Simulation summary

| compound | symmetry | case | method | remark | result | experimental value |
|---|---|---|---|---|---|---|
| ZrTa3C4 | Cmmm | spin-orbit: if heavy | Eliashberg theory (on r2SCAN's linear response, with PBEsol's spin-orbit correction) | - | ξ0 (clean limit, r2SCAN + any SOC correction) 79 nm; r2SCAN pairing gap variation over the Fermi surface, with spin-orbit correction if any 35 %; λ × mean-squared phonon energy from r2SCAN (SOC correction included, if any) 1231 meV² | - |
| NdMoO4Br | P-1, no. 2 | - | HSE06 | 4f levels left out | computed energy gap 2.99 eV | - |
| Sc6Ni2Cd | Immm, no. 71 | - | r²SCAN | - | bulk modulus 74 GPa | - |
| HfTa2N | P4/nmm | - | r2SCAN, for the best-conducting or the mean polarisation | above a zero of ε1 at 2.31 eV that is too damped to count | Epl of the lowest plasmon mode (best-conducting or average polarization) 20.83 eV | - |
| As4Te3S3 | Pmc21 | - | r2SCAN with independent particles and HSE06's gap, where absorption reaches 1 per μm | by direct transitions alone, 0.04 eV above the indirect gap | absorption onset (α = 1 μm⁻¹) 0.43 eV | - |
| AgCdGaTe3 | Cc, no. 9 | - | DD-RSH-CAM with spin-orbit coupling | - | computed Eg^dir − Eg (DD-RSH-CAM) 0.00 eV | - |
| Pd4Ag3 | R-3m, no. 166 | - | r²SCAN | - | ρ 11.25 g/cm3; energy relative to competing phases 7 meV/atom; crystal binding energy relative to isolated atoms 3.63 eV atom⁻¹; total DOS at the Fermi energy 0.71 per eV per atom | - |
| Li2CuAs | P6_3/mmc, no. 194 | - | r²SCAN | - | G-modulus 42 GPa; elastic modulus (E) 100 GPa | - |
| Sm2SiO4Se | Pbcm, no. 57 | temperature: 300 | PBEsol | - | largest eigenvalue of the κl tensor at 300 K (Peierls–Boltzmann equation, DFT-PBEsol) 3.28 W/(m K); directionally averaged isotopically pure lattice thermal conductivity κ_lat at 300 K from the Boltzmann transport equation with the PBEsol functional 2.62 W/(m K); relative contribution of four-phonon processes to the scattering of heat-carrying modes at 300 K, from the Boltzmann transport equation with the PBEsol functional 5.3 %; phonon mean free path at 50% cumulative lattice thermal conductivity at 300 K (BTE, PBEsol) 13.3 nm; lattice thermal conductivity along the a axis at 300 K from the Boltzmann transport equation with the PBEsol functional 2.30 W/(m K); lattice thermal conductivity along the b axis at 300 K from the Boltzmann transport equation with PBEsol 3.28 W/(m K) | - |
| NiCoV4O12 | C2, no. 5 | - | r2SCAN+U | without scattering by spins | κph,a (300 K, r2SCAN+U BTE) 3.92 W/(m K); b-axis lattice thermal conductivity κl at T = 300 K from Boltzmann transport theory at the r²SCAN+U level 2.41 W/(m K); c-axis lattice thermal conductivity at 300 K from the Boltzmann transport equation with r2SCAN+U 2.28 W/(m K); maximum directional κL at 300 K from the r2SCAN+U phonon Boltzmann transport equation 3.92 W/(m K); orientation-averaged κph at 300 K with all elements monoisotopic (Boltzmann transport, r2SCAN with a Hubbard U correction) 2.80 W/(m K) | - |
| HfTi3 | P63/mmc | - | G0W0@r2SCAN | - | τe at 2 eV (G₀W₀) 2.49 fs; mean free path for inelastic scattering of 2 eV electrons at the G0W0 level 0.6 nm; mean free path for inelastic scattering of 5 eV electrons at the G0W0 level 0.3 nm; G0W0 quasiparticle lifetime of holes 2 eV below the Fermi level 3.1 fs; hole IMFP at 2 eV (G0W0) 0.8 nm | - |
| LiScSiO4 | Pnma | (101) surface | r2SCAN+rVV10 | - | specific surface energy 1.32 J/m² | - |
| ZnGaAsS | R3m, no. 160 | - | HSE06 | - | HSE06 conduction-band complexity factor 0.9; minimum eigenvalue of the electron effective mass tensor at the HSE06 level 0.14 mₑ; HSE06 conduction-band effective mass in the heavy-mass direction 0.14 mₑ; min[E_CB2(k) − E_CB1(k)] for k near the CBM (HSE06) 0.62 eV; assured electron complexity factor (HSE06) 0.9; assured HSE06 electron DOS effective mass 0.13 mₑ | - |
| jeppeite (K2Ti6O13) | C2/m | - | HSE06 | - | computed energy gap 4.52 eV | band gap 3.5 eV (powder) |
| La5Ni2Al3 | Cmcm | - | PBEsol | - | ρ(300 K) for 8 nm × 8 nm wire 190.8 μΩ cm | - |
| Zn5SeS4 | I-4m2 | - | r²SCAN | - | V/N 20.2 Å3/atom | - |
| LiNbF6 | R-3, no. 148 | - | a fit to the RPA's screening (on r2SCAN's bands) | - | inverse range of the dielectric screening 1.40 Å⁻¹ | - |
| LaZnGeH | P3m1, no. 156 | - | r2SCAN+rVV10 | - | V/N 17.3 Å3/atom | - |
| SbTe2 | P-3m1, no. 164 | - | G0W0@r2SCAN | - | τe at 2 eV (G₀W₀) 9.7 fs; mean free path for inelastic scattering of 2 eV electrons at the G0W0 level 10.9 nm; mean free path for inelastic scattering of 5 eV electrons at the G0W0 level 3.01 nm; G0W0 quasiparticle lifetime of holes 2 eV below the Fermi level 6.2 fs; hole IMFP at 2 eV (G0W0) 7.5 nm | - |
| MgPd2Pt5 | I4/mmm, no. 139 | - | r2SCAN+rVV10 | - | V/N 14.9 Å3/atom | - |
| YRhGe2 | Cmcm, no. 63 | - | r2SCAN, from the optical spectrum | - | conduction-electron plasma energy 5.16 eV | - |
| TbMn4Si2(010) surface | Cmmm, no. 65 | - | r²SCAN | - | specific surface energy 1.78 J/m² | - |
| CaCu3O4 | Pm-3n | temperature: 300 | HSE06 | - | four-phonon scattering fraction for heat-carrying phonons at 300 K (BTE, HSE06) 4.0 %; mean free path above which phonons carry half of the heat at 300 K (Boltzmann transport, HSE06) 49.1 nm | - |
| K4ZnBi2 | C222_1, no. 20 | - | r²SCAN | - | V/N 41.0 Å3/atom | volume 40.82 Å³/atom (293 K, diffraction) |